First-principles data

We ran PBEsol on monoclinic Ga2Al2GeO8 [Cm] (uniaxial strain ε = -2% along [001]) and found that its longest distance from O to its first shell of neighbours is 2.054 Å and its mean transverse strain is 0.698 %.
We ran PBEsol on LiInCl2 [R-3m] (at 9 GPa) and found that its calculated band gap is 0.40 eV.
We ran rev-vdW-DF2 on trigonal VPtSe2Te2 [P3m1] and found that its energy of formation is -0.38 eV/atom.
We ran r2SCAN on HfTiMo2C4 [C2/m] (-1% uniaxial strain along [010]) and found that its volume is 10.7 Å³/atom.
When tetragonal GeSi2 [I-4m2] (+0.5% isotropic strain within the (001) plane) is calculated with LDA, the volume is 20.8 Å³/atom.
We ran RPBE on monoclinic InScAlN3 [P2_1] and found that its mean electron mass is 0.46 m_e.
When monoclinic YScTa2O8 [P2] is calculated with r2SCAN, the volume is 12.2 Å³/atom.
We ran LDA on cubic ordered Zn0.5Cd0.5Ga2O4 [F-43m] (remark: doubtful: it includes the strain energy of another functional's geometry) and found that its energy of formation is -2.08 eV/atom.
In experiments on SnO (P4/nmm), the smallest direct gap is 2.27 eV. We ran HSE06+D3(BJ) on orthorhombic SnO (tin(II) oxide) [Pmn2_1] and found that its calculated smallest direct gap is 2.610 eV.
We ran PET-OMat-S (machine-learned potential) on FePdNi6 [P4/mmm] and found that its energy of formation is -0.03 eV/atom.
When monoclinic BaCuMnF7 [C2/c] is calculated with r2SCAN, the calculated gap between filled and empty bands at the mesh's k-points, which can be wider than the band gap (0 if under 0.1 eV) is 1.05 eV.
We ran GFN1-xTB (tight binding) on tetragonal ordered InP0.5As0.5 [I-42d] (uniaxial strain ε = +1% along [001]) and found that its volume is 27.3 Å³/atom.
In experiments on CsCu2Br3 (Cmcm) at ambient pressure, the volume is 29.52 Å³/atom (diffraction). When CsCu2Br3 [Cmcm] (at 3 GPa) is calculated with vdW-DF2, the volume is 28.7 Å³/atom.
When tetragonal BaHI (barium hydride iodide) [P4/nmm] (+1.12% [100]/[001] shear strain) is calculated with LDA, the static permittivity is 9.4.
When paraelectric SnPS3 (-0.75% isotropic strain within the (001) plane) is calculated with PBE0@PBE, the calculated band gap is 3.13 eV.
We ran PBE on Zr2GeSiO8 [R3m] and found that its lattice constant a is 5.949 Å, its lattice constant c is 29.25 Å, its density is 2.284 g/cm³, its mean distance to the nearest neighbour is 1.735 Å, its shortest distance from Si to its first shell of neighbours is 1.637 Å and its longest distance from Si to its first shell of neighbours is 1.644 Å.